DFT results

cubic ScPdAuSn intermetallic [#216] / HSE / volume per atom: 18.4 Å³ per atom
La3YTe4F4 [P2/m] / GGA-PBEsol / volume per atom: 26.5 Å³ per atom
tetragonal magnesium zinc telluride (MgZnTe2) [#115] / PET-OMAD-S+D3(BJ) (machine-learned potential) / volume per atom: 29.4 Å³ per atom
orthorhombic TlAgSSe [#24] / r²SCAN / volume per atom: 27.4 Å³ per atom
rhombohedral chromium ruthenium silicide (CrRu2Si) [#166] / GGA-PBEsol / volume per atom: 12.5 Å³ per atom
rhombohedral lead tin selenide (Pb3Sn2Se5) [#166] / HISS / volume per atom: 28.3 Å³ per atom
trigonal tantalum tungsten molybdenum nitride (Ta2W2MoN5) [#156], +2.4% uniaxial strain along [0001] / PET-OMat-S (machine-learned potential) / volume per atom: 10.7 Å³ per atom
orthorhombic Ru2CuAl3 intermetallic [#65] / GGA-PBEsol / volume per atom: 13.0 Å³ per atom
monoclinic HfZrV10 intermetallic [#12], -0.8% biaxial strain in the (001) plane / GGA-PBEsol / volume per atom: 14.3 Å³ per atom
cubic lithium magnesium platinum phosphide (LiMgPtP) [#216] / rev-vdW-DF2 / volume per atom: 14.4 Å³ per atom
orthorhombic barium aluminum selenide (BaAl2Se4) [#66] / r²SCAN+D4 / volume per atom: 28.8 Å³ per atom
VNi5 [F-43m] / GGA-PBEsol / volume per atom: 11.0 Å³ per atom
tetragonal HfPt2Ni intermetallic [#123] / r²SCAN / volume per atom: 15.0 Å³ per atom
tetragonal MoRu3 intermetallic [#139] / HSE / volume per atom: 13.8 Å³ per atom
SrCuO2 [Cmcm], -2% biaxial strain in the (010) plane / HSE / volume per atom: 13.9 Å³ per atom
orthorhombic LaZnAl intermetallic [#44], +1% biaxial strain in the (001) plane / SevenNet-0 (machine-learned potential) / volume per atom: 23.6 Å³ per atom
monoclinic Pb2SeS [#12] / DFT-LDA / volume per atom: 25.8 Å³ per atom
trigonal Sn3Ge2Si [#156] / PBEsol+D3(BJ) / volume per atom: 27.5 Å³ per atom
Nb3IrNi2 [P4/mmm] / DFT-LDA / volume per atom: 14.3 Å³ per atom
tetragonal hafnium niobium oxide (HfNbO4) [#119], at 4 GPa / SCAN / volume per atom: 13.4 Å³ per atom
monoclinic Ga2In2SbAs3 [#5] / r²SCAN / volume per atom: 27.0 Å³ per atom
tetragonal GaZn2PN4 [#82], +3% biaxial strain in the (001) plane / GGA-PBEsol / volume per atom: 10.8 Å³ per atom
cubic AuCu intermetallic [#221] / SCAN+rVV10 / volume per atom: 14.1 Å³ per atom; vs experiment: AuCu (P4/mmm): volume 14.39 Å³/atom (diffraction)
Ti2Sn [P63/mmc] / r²SCAN+SOC / volume per atom: 18.1 Å³ per atom; vs experiment: volume 17.81 Å³/atom (diffraction)